Computed values

HfZr2SnSe8 [C2/m] by PBE+D3(BJ) → volume 24.7 Å3/atom
molybdenum ruthenium phosphide MoRuP [P-62m], (10-10) surface, slab thickness = 10.5 Å by PET-OMat-S (machine-learned potential) → specific surface energy 2.48 J m⁻²
lithium calcium phosphide LiCaP [P31m], neutral vacant Li site, 27 atoms per supercell by r2SCAN → average nearest-neighbor outward relaxation at the defect site -0.012 Å, greatest distance moved by any host atom 0.152 Å
Fe-Co-Pt-Ni compound Fe3CoPtNi [Amm2] by EAM (force field) → isotropic shear modulus μ (Hill approximation) 39.75 GPa, VRH Young's modulus 110.1 GPa, Poisson's ratio (Voigt–Reuss–Hill average) 0.384, polycrystalline longitudinal elastic wave velocity vl 4.299 km/s, isotropic aggregate VS 1.863 km/s, θD from elastic constants 276.8 K
tungsten sulfide WS2 [P63/mmc], 2D form, 1L by PET-OMat-S+D3(BJ) (machine-learned potential) → cleavage energy Ecl 0.52 J m⁻²
In4Ga3P6As [Cm], P-site Se (site 5 of 6), 1 out of 12 by PBEsol (remark: doubtful) → energy of substitution 0.27 eV
ZrTiSe3Te [Pm], 2D form, 1L by PBE+D3(BJ) → ΔEf -0.98 eV atom⁻¹
M'-YTaO4 by r2SCAN+D3(BJ) → calculated electronic band gap 4.59 eV [experiment: optical gap 5.1 eV (at an unstated temperature, from absorption and luminescence, on a powder)]
alpha-quartz GeO2(0001) surface, slab thickness = 7.7 Å by LDA (remark: doubtful: it includes the strain energy of another functional's geometry) → specific surface energy 0.77 J m⁻²
Co-Cu-Ga compound CoCuGa3 [P3m1], Co-site Ir, 1 out of 6 by PBEsol → density of states N(E) averaged over approximately EF ± 0.4 eV 0.328 states/eV per atom
Sn2GeSi [P3m1] by r2SCAN → density of states N(E) averaged over approximately EF ± 0.4 eV 0.106 states/eV per atom
Nb-W-Ta-Mo compound Nb4W8TaMo [Amm2] by WC (remark: doubtful: it includes the strain energy of another functional's geometry) → ΔEf -0.06 eV atom⁻¹
cadmium zinc oxide CdZn2O3 [Imm2], (010) surface, slab thickness = 10.2 Å by PBE → specific surface energy 0.82 J m⁻²
cesium silver selenide CsAg4Se3 [P4/mmm], Se-site Cl (4-fold site), 1 out of 12 by r2SCAN → density of states N(E) averaged over approximately EF ± 0.4 eV 0.340 states/eV per atom
Mg-Ag-Zn compound Mg2AgZn [Fm-3m], (110) surface, slab thickness = 7.0 Å by r2SCAN → specific surface energy 0.87 J m⁻²
Mn-Ga compound Mn3Ga [P-6m2] by r2SCAN (remark: doubtful) → density of states N(E) averaged over approximately EF ± 0.4 eV 0.977 states/eV per atom, degree of spin polarisation around EF -1.98 %, highest spin moment of any atom 2.216 Bohr magnetons [experiment: Mn3Ga (D0_22, I4/mmm): ordered moment 3.29 μB (for Mn, 2b site, total magnitude, tilted 21 deg from c-axis, neutron diffraction)]